Calculated properties

Formula & measured & Functional & Average volume per atom [A^3/atom] \\
\hline
antifluorite Na$_{2}$S & volume 23.39 Å³/atom (diffraction) & r2SCAN+D4 & 22.6 \\